SCAN gives L12 VPt3 a volume of 14.3 A^3/atom. In the lab, it shows a volume of 14.49 Å³/atom (diffraction). r²SCAN predicts that cubic perovskite SrNbO3 (space group Pm-3m) has a volume of 13.2 A^3/atom. In experiments on SrNbO3 (Pnma), the volume is 13.07 Å³/atom (diffraction).